{"compound": "In4(P2S6)3", "space_group": "P21/c", "system": "on the r2SCAN+rVV10 structure", "method": "PBE0", "calculated minimum direct energy gap [eV]": 3.31}
{"compound": "Pt-Hg compound PtHg", "space_group": "P4/mmm", "method": "vdW-DF2", "longitudinal elastic wave velocity [km/s]": 2.62, "transverse sound velocity [km/s]": 0.917, "Debye characteristic temperature [K]": 110, "observed": "PtHg (tetragonal, P4/mmm): Debye temperature 206 K (199Hg Mössbauer recoil-free fraction)"}
{"compound": "FeBaSi₄O₁₀", "space_group": "P4/ncc", "method": "r2SCAN+U", "unit cell dimension a [Å]": 7.553, "lattice parameter c [Å]": 16.181, "observed": "a = 7.495, c = 16.05 Å (gillespite, X-ray diffraction)"}
{"compound": "antifluorite Li2Se", "space_group": "Fm-3m", "method": "r2SCAN+D3", "unit cell dimension a [Å]": 5.921, "observed": "a = 6.017 Å (295 K)"}
{"compound": "Ta4AlC3", "space_group": "P63/mmc", "system": "on the r2SCAN structure", "method": "RPA", "compression modulus [GPa]": 246, "observed": "bulk modulus 261 GPa (high-pressure X-ray diffraction)"}
{"compound": "orthorhombic perovskite lanthanum scandium oxide", "method": "r2SCAN+rVV10", "ΔE_f [eV/atom]": -3.90}
{"compound": "B2 AlIr", "method": "r2SCAN+rVV10", "energy of cohesion [eV/atom]": 6.69}
{"compound": "BaLiB₉O₁₅", "space_group": "R3̄c", "method": "DFT (PBE)", "ΔE_f [eV/atom]": -2.53}
{"compound": "tetragonal potassium dioxide", "method": "BLYP", "ΔE_f [eV/atom]": -0.92, "observed": "formation enthalpy -284.93 kJ/mol (298 K)"}
{"compound": "alpha-titanium silicocarbide", "method": "r2SCAN meta-GGA", "longitudinal elastic wave velocity [km/s]": 9.31, "transverse sound velocity [km/s]": 5.73, "Debye characteristic temperature [K]": 821, "observed": "longitudinal speed of sound 9000 m/s, transverse speed of sound 5.67 km/s (polycrystal, resonant ultrasound spectroscopy), Debye temperature 784 K (312 MAX phase, from elastic constants)"}
{"compound": "diamond cubic Si", "space_group": "Fd-3m", "method": "DFT (PBEsol)", "unit cell dimension a [Å]": 5.437, "observed": "a = 5.431 Å (298 K)"}
{"compound": "CrBr3", "space_group": "R-3", "method": "HSE06+D3", "remark": "D3 may have made this false; the highest polar mode's", "ν_TO(Γ) [cm-1]": 319}
{"compound": "rhombohedral CsGeCl3", "space_group": "R3m", "system": "on the r2SCAN+rVV10 structure", "method": "G0W0@PBE", "calculated bandgap [eV]": 3.17}
{"compound": "chromium aluminium carbide MAX phase", "space_group": "P6₃/mmc", "method": "DFT (PBE)", "shear modulus (isotropic average) [GPa]": 132, "E_iso [GPa]": 316, "Poisson's ratio of a randomly oriented polycrystal": 0.201, "C11 [GPa]": 348, "C12 [GPa]": 70.5, "C13 [GPa]": 98.1, "observed": "shear modulus 121 GPa (ceramic), Young's modulus 288 GPa (sample of density 5.1 g/cm3), Poisson's ratio 0.2"}
{"compound": "gadolinium copper oxide", "space_group": "I4/mmm", "method": "BLYP", "volume per atom [Å³ per atom]": 13.6, "observed": "volume 12.75 Å³/atom (diffraction)"}
{"compound": "Pd-Zr-Ga compound Pd₂ZrGa", "space_group": "Fm3̄m", "method": "rev-vdW-DF2", "ΔE_f [eV/atom]": -0.73}
{"compound": "Bi₇O₅F₁₁", "space_group": "C2", "system": "geometry: r2SCAN", "method": "HSE06 hybrid DFT", "remark": "it relaxed far from the starting structure", "calculated bandgap [eV]": 5.31, "observed": "band gap 4.05 eV (UV-vis diffuse reflectance)"}
{"compound": "rock-salt CaTe", "space_group": "Fm-3m", "method": "HSE06+D3", "C33 [GPa]": 110, "C44 [GPa]": 20.5, "C66 [GPa]": 20.5}
{"compound": "pentasilver orthoperiodate", "space_group": "R3̄c", "system": "geometry: r2SCAN", "method": "B3LYP", "calculated minimum direct energy gap [eV]": 1.54, "observed": "band gap 1.4 eV (optical)"}
{"compound": "CrNaSi₂O₆", "space_group": "C2/c", "method": "revPBE+D3", "remark": "in its own antiferromagnetic order", "total magnetic moment per atom [Bohr magnetons per atom]": 0.00}
{"compound": "CuInTe2", "space_group": "I-42d", "method": "r2SCANh", "unit cell dimension a [Å]": 6.224, "lattice parameter c [Å]": 12.475, "observed": "a = 6.161 Å (chalcopyrite)"}
{"compound": "corundum-type Ta₂Mg₄O₉", "system": "geometry: r2SCAN", "method": "r2SCAN with independent particles and HSE06's gap, at long wavelengths", "refractive index (RI)": 1.89, "Δn": 0.0566}
{"compound": "alpha-Li2IrO3", "space_group": "C2/m", "method": "HSE06+D3", "volume per atom [Å³ per atom]": 8.6}
{"compound": "titanium tin carbide MAX phase", "method": "r2SCAN+D4", "volume per atom [Å³ per atom]": 14.8}
{"compound": "strontium niobium oxide (Sr₅Nb₄O₁₅)", "space_group": "P3̄c1", "method": "B3LYP", "ΔE_f [eV/atom]": -3.22}
{"compound": "La4FeSb2Se10", "space_group": "Pbcm", "method": "HSEsol", "unit cell dimension a [Å]": 15.466, "lattice parameter b [Å]": 7.838, "lattice parameter c [Å]": 13.811, "observed": "a = 15.596, b = 7.869, c = 13.96 Å (293 K, diffraction, on the paper's own axes)"}
{"compound": "orthorhombic zinc monoantimonide", "space_group": "Pbca", "method": "PBE+D3", "ΔE_f [eV/atom]": 0.01, "observed": "formation enthalpy -4.552 kcal/mol (298 K)"}
{"compound": "calcium diiodide", "space_group": "P3̄m1", "method": "BEEF-vdW", "volume per atom [Å³ per atom]": 44.9}
{"compound": "thallium tetrathiophosphate", "space_group": "Pnma", "system": "after r2SCAN+rVV10 structural relaxation", "method": "G0W0 and the Bethe-Salpeter equation, for the lowest exciton, which may be dark or indirect", "calculated optical (excitonic) gap [eV]": 2.91, "observed": "band gap 2.2 eV (from P K emission and absorption edges, error 0.3 eV, X-ray emission and absorption)"}
{"compound": "chalcopyrite silver indium diselenide", "space_group": "I4̄2d", "method": "r2SCAN+D4", "ΔE_f [eV/atom]": -0.52, "observed": "formation enthalpy -241.8 kJ/mol, or -0.6265 eV/atom"}
{"compound": "ilmenite nickel titanium oxide", "space_group": "R3̄", "method": "PBE0", "unit cell dimension a [Å]": 5.021, "lattice parameter c [Å]": 13.784, "observed": "a = 5.044, c = 13.819 Å (ilmenite)"}
{"compound": "KInTe₂O₆", "space_group": "Pnma", "method": "HSE06 hybrid DFT", "unit cell dimension a [Å]": 13.492, "lattice parameter b [Å]": 5.837, "lattice parameter c [Å]": 8.535, "observed": "a = 13.304, b = 5.834, c = 8.251 Å (298 K, diffraction, on the paper's own axes)"}